Computed values

At the HSE06 level, HgBr2 in Cmc21 shows a calculated minimum direct energy gap of 3.49 eV. Experimentally, it has a band gap of 3.3 eV.

At the r2SCANh level, BeLiBO3 in P1 shows a calculated minimum direct energy gap of 8.46 eV, a density of 2.65 g cm⁻³ and an E_hull (compound itself excluded from the hull) of 61 meV/atom.

At the PBE level, Pt5PdTm2B2 in P4mm shows a ΔEf of -0.89 eV per atom.

At the r2SCAN+D3 level, TiZrSe4 in P2/m shows a ΔEf of -1.41 eV per atom.

At the r2SCAN+rVV10 level, Sr3InAs3 in Pnma shows a density of 4.89 g cm⁻³, an E_hull (compound itself excluded from the hull) of -27 meV/atom and an E_coh per atom of 3.74 eV per atom.

According to r2SCAN, Mn5Si2P in I4/mcm has a density of 5.94 g cm⁻³, an E_hull (compound itself excluded from the hull) of 86 meV/atom, an E_coh per atom of 3.96 eV per atom and a total DOS at the Fermi energy of 0.37 per eV per atom.

According to HSE06, Mn2EuKO6 in P4/mmm has a density of 6.23 g cm⁻³.

According to r2SCAN+U, MoVNbO8 in P1 has an atomic volume of 13.5 Å³/atom.

According to r2SCAN, Fe2O3 in P-31c has a density of 5.05 g cm⁻³, an E_hull (compound itself excluded from the hull) of 108 meV/atom and an E_coh per atom of 5.15 eV per atom. As measured, Fe2O3 (R-3c) has a cohesive energy of 4.97 eV per atom. As measured, Fe2O3 (haematite, R-3c) has a density of 5.2 g/cm³.

At the r2SCAN+rVV10 level, germanium arsenide in I4mm shows a density of 6.09 g cm⁻³, an E_hull (compound itself excluded from the hull) of 118 meV/atom, an E_coh per atom of 3.50 eV per atom and a total DOS at the Fermi energy of 0.23 per eV per atom. Experiment gives it a density of 6.1 g/cm³ (tetragonal high-pressure phase (distorted NaCl), quenched, X-ray density).

At the r2SCAN level, PbMnAs in P4/nmm shows an atomic volume of 23.5 Å³/atom.

According to r2SCAN, paolovite (SnPd2) (non-spin-polarized) has a density of 10.91 g cm⁻³, an E_coh per atom of 4.35 eV per atom and a total DOS at the Fermi energy of 0.362 per eV per atom. When SnPd2 (paolovite, Pnma) is measured, the density is 11.08 g/cm³ (calculated from cell, X-ray).

At the r2SCAN level, NiBeB in Cmcm shows a net magnetization of 0.00 Bohr magnetons per atom.

According to r2SCAN, OsZr5C3 in P4/mmm has a ΔEf of -0.82 eV per atom.

According to r2SCAN, strontium disilicide in P4332 has a ΔEf of -0.42 eV per atom. Experimentally, SrSi2 (I41/amd) has a formation enthalpy of -120.9 kJ/mol, or -0.4177 eV/atom (298 K, Knudsen effusion mass spectrometry and weight loss).

According to r2SCAN+rVV10, PbCdPo2 in P-421m has an elastic shear modulus of 13 GPa and a Young's modulus of 33 GPa.

At the HSE06 level, PtKCsP2 in Pmma shows a calculated bandgap energy of 1.40 eV.

According to PBE, cesium hexabromoplatinate in Fm-3m has a net magnetization of 0.00 Bohr magnetons per atom.

At the r2SCAN+U level, CoCsF4 in P4/mbm shows a largest atomic magnetic moment of 3.08 μ_B, a volume magnetization μ0M of 0.00 T and a magnetic energy difference ΔE = E_other − EFM (lowest-energy other order) of -97 meV per magnetic atom.

According to r2SCAN, Sn2SiS4 in Fd-3m has an atomic volume of 23.7 Å³/atom.

At the HSE06 level, CuY2KSe4 in Cmcm shows a net magnetization of 0.00 Bohr magnetons per atom.

According to r2SCAN, Fe3Th3Sb4 in I-43d has a density of 9.75 g cm⁻³, an E_hull (compound itself excluded from the hull) of 249 meV/atom, an E_coh per atom of 4.73 eV per atom and a total DOS at the Fermi energy of 0.54 per eV per atom.

At the r2SCAN level, Nb7C8 in Fm-3m shows a ΔEf of -0.33 eV per atom.

At the r2SCAN level, Nb5Si4 in Cmce shows a ΔEf of -0.59 eV per atom.